Computed values

AsIIr, free-standing 2D crystal, +3% in-plane biaxial strain; PBEsol; density of states within about 0.2 eV of the Fermi energy 0.849 states/eV per atom
rocksalt indium arsenide in Fm-3m; SCAN; density of states within about 0.2 eV of the Fermi energy 0.538 states/eV per atom; average v_F 8.540 10⁵ m/s
CGeSn2 in Pmn2_1, P = 3 GPa; LDA; density of states within about 0.2 eV of the Fermi energy 0.072 states/eV per atom
InS2Ta in P-6m2; PBEsol; density of states within about 0.2 eV of the Fermi energy 0.312 states/eV per atom; average v_F 5.020 10⁵ m/s
BePbSeS in Pmm2, on the lattice of BeCdSeS; PBEsol; density of states within about 0.2 eV of the Fermi energy 0.123 states/eV per atom
Au6PdPt in P4/mmm, biaxially strained by -2.4% in the (001) plane; PBE; density of states within about 0.2 eV of the Fermi energy 0.421 states/eV per atom; mean in-plane stress σ_∥ (positive = tensile) -2.185 GPa
CrMoN3F3 in Cm; MS2; density of states within about 0.2 eV of the Fermi energy 0.097 states/eV per atom; degree of spin polarisation around E_F -2.31 %; maximum site-projected spin moment 1.205 Bohr magnetons
Fe2PdPt in Pmmm; PBEsol; density of states within about 0.2 eV of the Fermi energy 0.643 states/eV per atom; average v_F 4.472 10⁵ m/s; degree of spin polarisation around E_F -46.92 %; maximum site-projected spin moment 2.941 Bohr magnetons
Ba2C6CdPt in Fm-3m; PBEsol; density of states within about 0.2 eV of the Fermi energy 1.087 states/eV per atom
MoS2Se2Ta, free-standing 2D crystal, +0.5% in-plane biaxial strain; PBE; density of states within about 0.2 eV of the Fermi energy 0.392 states/eV per atom; strain energy 0.622 meV per atom; mean in-plane 2D stress (positive = tensile) 0.676 N/m
FeS4Ta in P-6m2, biaxially strained by +4.5% in the (0001) plane; LDA; density of states within about 0.2 eV of the Fermi energy 0.751 states/eV per atom; degree of spin polarisation around E_F -21.20 %; maximum site-projected spin moment 1.519 Bohr magnetons
AsGa2N in P3m1, constrained to the Ga2NP lattice; SCAN; density of states within about 0.2 eV of the Fermi energy 0.100 states/eV per atom
L21 Co2GeMn; r²SCAN; density of states within about 0.2 eV of the Fermi energy 0.315 states/eV per atom; average v_F 5.490 10⁵ m/s; degree of spin polarisation around E_F 79.68 %; maximum site-projected spin moment 3.176 Bohr magnetons [measured: ordered moment = 3.25 μB (for Mn, XMCD)]
Au3La in Fm-3m; PBE (remark: doubtful); density of states within about 0.2 eV of the Fermi energy 0.356 states/eV per atom
BaN2 in C2/c, -2.4% uniaxial strain along [100]; r²SCAN; density of states within about 0.2 eV of the Fermi energy 0.484 states/eV per atom; strain energy 1.728 meV per atom; axial stress under uniaxial loading (tensile positive) -1.224 GPa
Ga2Ta3 in P4/mbm; PW91; density of states within about 0.2 eV of the Fermi energy 0.326 states/eV per atom
NbSi4V2Zr in Pmm2; rev-vdW-DF2; density of states within about 0.2 eV of the Fermi energy 0.698 states/eV per atom
CaFeLaO6Ti in F-43m; SCAN (remark: doubtful: the run may have ended in a false, metastable or unconverged electronic or spin state); density of states within about 0.2 eV of the Fermi energy 0.617 states/eV per atom; degree of spin polarisation around E_F -39.92 %; maximum site-projected spin moment 2.183 Bohr magnetons
C15 TaV2, -1.6% [111] uniaxial strain; PBEsol; density of states within about 0.2 eV of the Fermi energy 1.263 states/eV per atom; strain energy 0.948 meV per atom; axial stress under uniaxial loading (tensile positive) -1.722 GPa
ThMn2Si2 in I4/mmm; PBEsol (remark: not the ground state); density of states within about 0.2 eV of the Fermi energy 0.643 states/eV per atom; degree of spin polarisation around E_F -15.58 %; maximum site-projected spin moment 1.682 Bohr magnetons [measured: ordered moment = 1.75 μB (tetragonal, for Mn)]
HfSc2Fe in P4/mmm, on the lattice of HfTi2Fe; r²SCAN; density of states within about 0.2 eV of the Fermi energy 0.763 states/eV per atom; average v_F 3.393 10⁵ m/s
PtAuHg2Ge2 in R-3m; r²SCAN; density of states within about 0.2 eV of the Fermi energy 0.409 states/eV per atom
MoNbSSe3 in P3m1, +2% [1-100] uniaxial strain, lateral dimensions fixed; PBE; density of states within about 0.2 eV of the Fermi energy 0.456 states/eV per atom
Ir3LaSi2 in P6/mmm, biaxially strained by -1% in the (0001) plane; PBE (remark: doubtful); density of states within about 0.2 eV of the Fermi energy 0.335 states/eV per atom